Computed values

Task: estimate the r²SCAN result for Sr₃PdPt₈ intermetallic in R-3m, no. 166.
Answer: cell volume per atom 19.3 Å³/atom

Q: What does r²SCAN+rVV10 give for C₁₄H₁₈Cl₂N₂S₂ in P2₁/c, no. 14?
A: The cell volume per atom is 10.9 Å³/atom.

Q: What does r²SCAN give for nickel gallium boride (Ni₉GaB₈) in Cmcm, no. 63?
A: The cell volume per atom is 8.5 Å³/atom.

Q: What does r²SCAN+rVV10 give for La₃GeN in P4/mbm, no. 127?
A: The cell volume per atom is 25.1 Å³/atom.

Task: estimate the r²SCAN+rVV10 result for tantalum selenide (Ta₃Se₂) in Aem2, no. 39.
Answer: cell volume per atom 19.8 Å³/atom

Q: What does r²SCAN give for RbSmP₄O₁₂ in C2/c, no. 15?
A: The cell volume per atom is 13.8 Å³/atom.
Experiment gives it a volume of 13.73 Å³/atom (diffraction).

Q: What does r²SCAN give for Cd₇(HPO₄)₂(PO₄)₂(SeO₃)₂ in P2₁/c, no. 14?
A: The cell volume per atom is 13.2 Å³/atom.
As measured, it has a volume of 13.00 Å³/atom (293 K, diffraction).

Q: What does r²SCAN+rVV10 give for Ba₂Bi₃ intermetallic in Immm, no. 71?
A: The cell volume per atom is 38.5 Å³/atom.
Experiment gives Ba2Bi3 (Immm) a volume of 38.43 Å³/atom (293 K, diffraction).

Q: What does r²SCAN+rVV10 give for cesium neodymium thulium selenide (Cs₃NdTm₂Se₆) in C2/m, no. 12?
A: The cell volume per atom is 32.0 Å³/atom.

Task: estimate the r²SCAN+rVV10 result for C14H12O8Zn2 in I41/a.
Answer: cell volume per atom 9.2 Å³/atom

Q: What does r²SCAN give for strontium nickel titanium sulfide (SrNiTiS₃) in P2₁/m, no. 11?
A: The cell volume per atom is 18.9 Å³/atom.

Task: estimate the r²SCAN result for barium gold tin germanide (BaAu₂SnGe) in P4/nmm, no. 129.
Answer: cell volume per atom 24.4 Å³/atom

Task: estimate the r²SCAN result for nickel hafnium nitride (NiHf₂N₂) in I4/mmm, no. 139.
Answer: cell volume per atom 11.7 Å³/atom

Q: What does r²SCAN give for Ti5Rh4Cu in P4/mmm?
A: The cell volume per atom is 14.7 Å³/atom.

Task: estimate the r²SCAN result for nickel palladium antimonide (NiPdSb) in P4/nmm, no. 129.
Answer: cell volume per atom 16.3 Å³/atom

Q: What does r²SCAN+rVV10 give for (CS₂)(S₁₂) in R-3m, no. 166?
A: The cell volume per atom is 25.4 Å³/atom.
In the lab, it shows a volume of 25.30 Å³/atom (diffraction).